First-principles data

CdAg<sub>2</sub>SiSeTe<sub>3</sub> (space group Cm, no. 8), Cm atomic arrangement with 50% mixed pairs / TASK / calculated band-gap energy: 1.28 eV
CuCo<sub>2</sub>Zr<sub>3</sub> (space group P4/mmm, no. 123) / TM / calculated band-gap energy: 0.00 eV
Rb2K2ZnP2 (space group R-3m), +3.6% uniaxial strain along [1-100] / RS-DDH / calculated band-gap energy: 1.84 eV
Sr2CuF6 (space group Cmce) / r²SCANh / calculated band-gap energy: 4.37 eV
Pt2Ge2TeSe (space group P21), +2% uniaxial strain along [010] / GW (G0W0@HSE06) / calculated band-gap energy: 0.79 eV
L12-ordered Pt<sub>3</sub>Co, -0.75% [110] uniaxial strain / PBEsol+DMFT / calculated band-gap energy: 0.00 eV
Zn<sub>2</sub>V<sub>3</sub> (space group I4/mmm, no. 139), +1.5% [110] uniaxial strain / r2SCAN / calculated band-gap energy: 0.00 eV
PdCoTi<sub>6</sub> (space group Pm-3, no. 200) / MS-PBEl / calculated band-gap energy: 0.00 eV
C<sub>6</sub>H<sub>6</sub>INO (space group P2<sub>1</sub>, no. 4), under 0.5 GPa pressure / RS-DDH / calculated band-gap energy: 5.56 eV
P<sub>4</sub>SeO<sub>7</sub> (space group P-1, no. 2), under 6 GPa pressure / rev-vdW-DF2 / calculated band-gap energy: 2.81 eV
TaCrW2C3 (space group R3m), at 3 GPa / r2SCAN / calculated band-gap energy: 0.00 eV
ordered CuGa<sub>0.5</sub>Al<sub>0.5</sub>S<sub>2</sub> (space group I-4, no. 82) / HSE06 / calculated band-gap energy: 2.65 eV
AgTa (space group P4/nmm, no. 129), fixed TaPd cell / HSE06 / calculated band-gap energy: 0.00 eV
beta-HgS (space group F-43m) / HSEsol / calculated band-gap energy: 0.29 eV; vs observed: HgS (F-43m): optical gap 0.54 eV (film, absorption edge from transmission and reflection)
cobalt (space group Fm-3m, no. 225), -3% [001] uniaxial strain / HSE06 / calculated band-gap energy: 0.00 eV; vs observed: unstrained Co (A1, Fm-3m): band gap 0 eV (metallic, no gap)
LuSbO<sub>4</sub> (space group I4<sub>1</sub>/amd, no. 141) / MS-PBEl / calculated band-gap energy: 2.51 eV
LaCoPdSb2 (space group P4/nmm) / HSE06 / calculated band-gap energy: 0.00 eV
Mn<sub>2</sub>B<sub>3</sub> (space group Cmcm, no. 63), NSP calculation / HSE12s / calculated band-gap energy: 0.00 eV
YbI2 (space group Pnnm) / EV93 (remark: 4f levels left out) / calculated band-gap energy: 4.19 eV
In<sub>2</sub>TlCsICl<sub>3</sub> (space group Pm, no. 6) / HISS / calculated band-gap energy: 3.27 eV
HfNiSi3 (space group P2/m), +1.6% biaxial strain in the (100) plane, other dimensions held / PBEsol / calculated band-gap energy: 0.00 eV
Al5GaP5As (space group Pmm2) / HSE06 / calculated band-gap energy: 2.12 eV
pyrite-type PtP2 (space group Pa-3) / HSE06 / calculated band-gap energy: 1.68 eV
TiTa2Nb6 (space group P-31m) / mBEEF / calculated band-gap energy: 0.00 eV
CsGdTe2 (space group P63/mmc) / DSH / calculated band-gap energy: 2.02 eV
TaSrH<sub>7</sub> (space group P2<sub>1</sub>/m, no. 11) / r²SCAN0 / calculated band-gap energy: 3.49 eV
orthorhombic SnWO<sub>4</sub>, shear strain of +2.4% between the [010] and [001] directions / HSE06 (remark: doubtful: the differences between the cells may be largely numerical noise or rounding) / calculated band-gap energy: 2.16 eV; vs observed: unstrained SnWO4 (α, Pnna): band gap 1.7 eV (approximate)
Hf<sub>2</sub>NbO<sub>6</sub> (space group P4<sub>2</sub>/mnm, no. 136) / r2SCAN / calculated band-gap energy: 0.00 eV
Al<sub>7</sub>NP<sub>3</sub>As<sub>3</sub> (space group R3m, no. 160) / optB88-vdW / calculated band-gap energy: 0.27 eV
Ag<sub>3</sub>AsS<sub>3</sub>Te (space group R3m, no. 160) / HSE06 / calculated band-gap energy: 1.79 eV
SrKGeO<sub>3</sub>F (space group P-6m2, no. 187) / B3LYP / calculated band-gap energy: 4.66 eV
In2Al4As3P3 (space group P3m1) / revPBE0 / calculated band-gap energy: 2.23 eV